triclinic CsSSe$_{2}$V in P$\bar{1}$
functional: r2SCAN meta-GGA
maximum local spin moment: 1.030 μB

monoclinic CoFe$_{2}$Mn$_{2}$Pd in P2/m
functional: MACE-MPA-0 (machine-learned potential)
V/N: 12 Å3/atom

hexagonal MoS$_{2}$Te$_{2}$Zr in P$\bar{6}$m2
functional: rVV10
net spin moment: 0.0 μB/atom

orthorhombic GeRhY$_{2}$ in Amm2, at the lattice parameters of Y$_{2}$AuGe
functional: HSE06 hybrid DFT
computed energy gap: 0.0 eV

beta-trisilicon tetranitride, uniaxially strained by -1.5% along [11$\bar{2}$0]
functional: r2SCAN meta-GGA
remark: without LO-TO splitting
top zone-centre optical mode: 1076 cm⁻¹
experimental value: unstrained Si3N4 (beta, P63/m): highest zone-centre phonon = 1045 cm⁻¹ (ceramic, 300 K, micro-Raman)

cubic CuHf$_{3}$N$_{4}$ in Pm$\bar{3}$m
functional: GGA-PBEsol
remark: without LO-TO splitting
top zone-centre optical mode: 563 cm⁻¹

monoclinic InLi$_{5}$O$_{4}$ in P2/m
functional: DD-r2SCANH
computed energy gap: 6.5 eV

tetragonal Fe$_{2}$MnPd in I4/mmm
functional: MACE-MPA-0 (machine-learned potential)
remark: not the ground state; doubtful: it relaxed to a cell whose proportions differ from the given one's by over 8%
formation enthalpy: 0.0 eV atom⁻¹

AgSeO3 in P21/m
functional: mBEEF
remark: doubtful
direction-averaged hole mass m$_{h}$ (harmonic mean): 2.829 m_e

coesite (SiO2) in C2/c, +2.4% biaxial strain in the (100) plane, other dimensions held
functional: DD-r2SCANH
computed lowest direct band-gap energy E$_{dir}$: 10.04 eV
experimental value: unstrained SiO2 (P42/mnm): optical gap = 8.75 eV (single crystal, 290 K, optical absorption threshold)

cubic PoSn in F$\bar{4}$3m
functional: r2SCAN meta-GGA
density of states N(E) averaged over approximately E$_{F}$ ± 0.2 eV: 0.275 states/eV per atom
mean carrier speed at the Fermi energy: 4.084 10⁵ m/s

monoclinic AsSb$_{3}$Sn$_{4}$Sr$_{2}$ in Cm
functional: N12-SX
computed lowest direct band-gap energy E$_{dir}$: 0.353 eV

orthorhombic BeCd$_{2}$Te$_{5}$Zn$_{2}$ in Imm2
functional: SCAN+rVV10
computed lowest direct band-gap energy E$_{dir}$: 1.423 eV

monoclinic KNa$_{2}$OPS$_{3}$ in Cm, biaxial ε$_{∥}$ = +1.5%, (001) plane
functional: r2SCAN+D3(BJ)-ATM
average high-frequency dielectric constant: 3.198
static refractive index n(0) averaged over directions: 1.788

orthorhombic MgPbSnTe$_{3}$ in Imm2
functional: PET-OMAD-S (machine-learned potential)
lowest ω$_{opt}$(Γ) (< 0 if imaginary): 32.51 cm⁻¹

orthorhombic Mg$_{5}$SSe$_{4}$ in Immm, under 2 GPa pressure
functional: r2SCAN meta-GGA
computed lowest direct band-gap energy E$_{dir}$: 2.523 eV

hexagonal niobium diphosphide in P6/mmm
functional: HSE06 hybrid DFT
density of states N(E) averaged over approximately E$_{F}$ ± 0.2 eV: 0.532 states/eV per atom
mean carrier speed at the Fermi energy: 7.452 10⁵ m/s

rhombohedral Al$_{3}$Ga$_{4}$N$_{7}$ in R3m
functional: r2SCAN meta-GGA
lowest ω$_{opt}$(Γ) (< 0 if imaginary): 87.28 cm⁻¹

KLaO2 in R-3m
functional: r2SCAN+D3(BJ)
V/N: 18 Å3/atom
experimental value: volume = 18.49 Å³/atom (diffraction)

cubic InPdTi$_{6}$ in Pm$\bar{3}$
functional: HISS
V/N: 17 Å3/atom

tetragonal Au$_{2}$BaGe$_{2}$ in I4/mmm
functional: LDA (VWN)
density of states N(E) averaged over approximately E$_{F}$ ± 0.2 eV: 0.371 states/eV per atom

cubic Ag$_{4}$MgSc in F$\bar{4}$3m
functional: HSE06 hybrid DFT
V/N: 20 Å3/atom

K4SeTe in R-3m
functional: r2SCAN meta-GGA
computed lowest direct band-gap energy E$_{dir}$: 2.414 eV

trigonal CdPbSe$_{3}$Sn in P3m1
functional: GGA-PBEsol
formation enthalpy: -0.5 eV atom⁻¹

HfMoSe₂Te₂ in P3m1
functional: HSE06 hybrid DFT
remark: doubtful: it includes the strain energy of another functional's geometry
formation enthalpy: -0.7 eV atom⁻¹

LaFe2Al in R-3m
functional: GGA-PBEsol
net spin moment: 0.8 μB/atom

cubic GeMo$_{4}$Sn$_{3}$ in P$\bar{4}$3m
functional: HSE06 hybrid DFT
lowest ω$_{opt}$(Γ) (< 0 if imaginary): -42.47 cm⁻¹

monoclinic Si$_{4}$TiWZr$_{2}$ in Pm
functional: MS-B86bl
V/N: 16 Å3/atom

triclinic GeO$_{4}$Si in P1, under 2 GPa pressure
functional: HSE06 hybrid DFT
distance from Ge to its farthest first-shell neighbor: 1.739 Å
ΔV/V$_{0}$: -6.772 %

monoclinic AlGa$_{2}$Te$_{3}$ in C2/m
functional: PET-OMat-S+D3(BJ) (machine-learned potential)
bulk modulus: 24 GPa

tetragonal TaTi$_{3}$ in I4/mmm
functional: GGA-PBEsol
product of resistivity and electron mean free path in the ab plane: 6.564 10⁻¹⁶ Ω m²
ρ$_{0}$ × λ (∥ c): 5.414 10⁻¹⁶ Ω m²

AuPd2Sn in P4/mmm, on the lattice of AuAg2Sn
functional: HSE06 hybrid DFT
computed energy gap: 0.0 eV